{"formula": "YZrBi", "sg": "I4/mmm", "case": "on the lattice of ScZrBi", "xc": "TM", "density of states N(E) averaged over approximately EF ± 0.2 eV [states/eV per atom]": 0.851}
{"formula": "VCo2", "sg": "Immm", "xc": "PBEsol+DMFT", "largest persistent d-electron local moment in the paramagnet [μ_B]": 0.347, "largest instantaneous d-electron local moment [μ_B]": 1.859, "m*/m_band": 1.572}
{"formula": "Zr2Sn3S10", "sg": "P-3m1", "xc": "r²SCAN+D3(BJ)", "direction-averaged hole mass mh (harmonic mean) [mₑ]": 0.988}
{"formula": "LaPdSn", "sg": "P6_3/mmc", "xc": "HSE06", "density of states N(E) averaged over approximately EF ± 0.2 eV [states/eV per atom]": 0.629, "arithmetic mean of the Voigt and Reuss shear moduli [GPa]": 33.84, "Young's modulus E in the Hill approximation [GPa]": 88.07, "Poisson's ratio from the Hill-averaged bulk and shear moduli": 0.301, "polycrystalline longitudinal elastic wave velocity vl [km/s]": 3.839, "transverse elastic wave velocity in the polycrystal [km/s]": 2.048}
{"formula": "Fe4CoSn", "sg": "P4/mmm", "xc": "r²SCAN", "density of states N(E) averaged over approximately EF ± 0.4 eV [states/eV per atom]": 0.652, "spin polarisation near the Fermi level [%]": -50.25, "highest phonon frequency at q = 0 for the cell used in the calculation [cm^-1]": 280.7, "largest atomic spin magnetic moment [μ_B]": 2.962}
{"formula": "Pb2HfTiO6", "sg": "R3", "xc": "PBEsol", "ΔHf [eV per atom]": -2.4}
{"formula": "RbK2LaI6", "sg": "R3", "xc": "PBEsol", "elastic modulus C33 [GPa]": 9.64, "elastic modulus C44 [GPa]": 3.33, "Poisson's ratio from the Hill-averaged bulk and shear moduli": 0.377, "polycrystalline longitudinal elastic wave velocity vl [km/s]": 1.880, "transverse elastic wave velocity in the polycrystal [km/s]": 0.834, "elastic-constant Debye temperature TD [K]": 76.33}
{"formula": "TiCo2Ni", "sg": "P4/mmm", "xc": "r²SCAN-L", "net magnetization [μB/atom]": 0.4}
{"formula": "pyrite-type SiO2", "sg": "Pa-3", "xc": "MS-PBEl", "volume per atom [Å³/atom]": 7, "lab value": "SiO2 (P3221): volume 12.58 Å³/atom (298 K, diffraction)"}
{"formula": "HfB", "sg": "Pnma", "case": "at the lattice parameters of TiB", "xc": "LAK", "density of states N(E) averaged over approximately EF ± 0.2 eV [states/eV per atom]": 0.414}
{"formula": "rock-salt CdS", "sg": "Fm-3m", "case": "+0.5% axial strain in the [110] direction", "xc": "GW (G0W0@r²SCAN)", "calculated minimum vertical band gap [eV]": 2.709, "lab value": "unstrained CdS (hexagonal, P63mc): band gap 2.42 eV"}
{"formula": "AlB3N3P", "sg": "Cm", "xc": "HSE06", "calculated VBM–CBM gap [eV]": 1.5}
{"formula": "HfVW", "sg": "P3m1", "xc": "r²SCAN", "calculated density [g/cm³]": 13.59, "⟨dNN⟩ [Å]": 2.719, "length of lattice vector a [Å]": 4.468, "lattice parameter c [Å]": 2.920, "⟨dNN⟩ (Hf site, 14-fold coordination) [Å]": 2.973}
{"formula": "ordered CdSn0.5Si0.5As2", "sg": "I-42m", "xc": "HSE12s", "remark": "without LO-TO splitting", "maximum zone-center phonon frequency (no LO-TO splitting) [cm^-1]": 405}
{"formula": "TaPt2", "sg": "Immm", "xc": "HSE06", "density of states N(E) averaged over approximately EF ± 0.2 eV [states/eV per atom]": 0.418, "average Fermi velocity [10⁵ m/s]": 7.433, "arithmetic mean of the Voigt and Reuss shear moduli [GPa]": 115.8, "Young's modulus E in the Hill approximation [GPa]": 305.4, "Poisson's ratio from the Hill-averaged bulk and shear moduli": 0.318, "polycrystalline longitudinal elastic wave velocity vl [km/s]": 4.645}
{"formula": "Mg4Cu4AsP3", "sg": "I4mm", "xc": "r²SCAN", "CBM effective mass [mₑ]": 0.72}